HSE06+D3 gives Li2CaO2 (P-3m1) a formation energy from the elements of -2.49 eV per atom.
In the lab, Cs2LiYCl6 (Fm-3m) shows a refractive index of 1.81 (at 305 nm). r2SCAN, of the electrons alone, at long wavelengths predicts that elpasolite Cs2LiYCl6 (Fm-3m) has a double refraction of 0.000 and a refractive index (RI) of 1.693.
rev-vdW-DF2 predicts that Br1 F3 Ti1 (Cmc21, no. 36) has a mass density of 3.30 g cm⁻³.
G₀W₀@r2SCAN gives disodium hexafluorotitanate (Na2TiF6) (P321, no. 150) a minimum vertical band gap from one-shot GW with spin-orbit coupling of 9.83 eV and a calculated G₀W₀+SOC gap difference E_g(direct) − E_g(fundamental) of 0.00 eV.
r2SCAN+rVV10 gives I3 Li1 Na2 (Cmc21, no. 36) a volume of 37.1 Å³ per atom.
As measured, Li2UO4 (Pnma) has a volume of 11.73 Å³/atom (diffraction). r2SCAN gives Li2UO4 (Pbam) a volume of 11.7 Å³ per atom.
r2SCAN+D4 gives CuHgAlBr6 (C2) a ΔE vs. competing phases of 20 meV/atom.
r2SCAN+rVV10 predicts that Mg1 Pb2 Te4 Zn1 (P3m1, no. 156) has a volume of 33.3 Å³ per atom.
r2SCAN+rVV10 predicts that Sb1 Te3 Tl3 (P1, no. 1) has a volume of 34.6 Å³ per atom.
RPBE against the same mixture gives K2Se5 (Cmcm) (compare: mixture) a RPBE energy relative to the mixture of competing phases of 13 meV/atom.
r2SCAN+rVV10, for the best-conducting or the mean polarisation gives H1 In2 Na4 (Cmmm, no. 65) an energy of the first plasmon for the polarisation of highest conductivity or averaged over polarisations of 1.39 eV.
r2SCAN+rVV10 gives Cl1 O4 Ta1 (P2, no. 3) a mass density of 5.20 g cm⁻³, a ΔE vs. competing phases of 247 meV/atom and a cohesive energy of the solid of 5.14 eV per atom.
PBE predicts that Ca1 Pb5 Sn2 (I4/mmm, no. 139) has a net magnetization of 0.00 μB/atom.
When K2HfCl6 (Fm-3m) is measured, the formation enthalpy is -1957 kJ/mol (298 K). r2SCAN+rVV10 gives cubic potassium hexachlorohafnate(IV) a formation energy from the elements of -2.31 eV per atom.
an independent-particle absorption spectrum (r2SCAN+rVV10, shifted to HSE06's gap) gives Ba1 K2 Na2 P2 (R-3m, no. 166) a photovoltaic efficiency limit for an absorber thickness of 50 nm of 16.5 %, a Δn at 589 nm of 0.117, a refractive index at a wavelength of 589 nm of 3.33 and a calculated absorption onset relative to the band gap of 0.13 eV.
r2SCAN+D4 predicts that F5 Hg2 Nb1 O1 (P1, no. 1) has a volume of 16.9 Å³ per atom.
r2SCAN+rVV10 gives Ag1 C2 I1 Sc4 (P-6m2, no. 187) (remark: the magnetic order is undecided) a net magnetization of 0.08 μB/atom.
Experiment gives Y1 Zn2 (Imma) a formation enthalpy of -143.8 kJ/mol (powder, 298 K, zinc vapour pressure by dew point). r2SCAN gives Y1 Zn2 (Imma, no. 74) a formation energy from the elements of -0.45 eV per atom.
HSE06, on the structure from r2SCAN+rVV10, of the electrons alone, at long wavelengths predicts that zinc-blende GeSi (F-43m) has a HSE06 refractive index of 3.501 and an optical birefringence from the HSE06 hybrid functional of 0.000.
r2SCAN, for one domain at 0 K gives KNaTiO3 (I4mm) a magnitude of the longitudinal piezoelectric coefficient d_33 along c of 4.0 pC/N.
G₀W₀@r2SCAN (with r2SCAN's spin-orbit coupling added) gives InSiTe3 (P-31m) a minimum vertical band gap from one-shot GW with spin-orbit coupling of 1.32 eV and a calculated G₀W₀+SOC gap difference E_g(direct) − E_g(fundamental) of 0.38 eV.
r2SCAN+U predicts that MgMnO3 (R-3) has a volume of 9.7 Å³ per atom.
r2SCAN predicts that CaPd2Sn (Fm-3m) has a net magnetization of 0.00 μB/atom.
r2SCAN+rVV10 gives Br1 Cl3 Sr2 (Pn-3m, no. 224) a lowest optical phonon frequency of 49 1/cm and a highest vibrational frequency of 217 1/cm.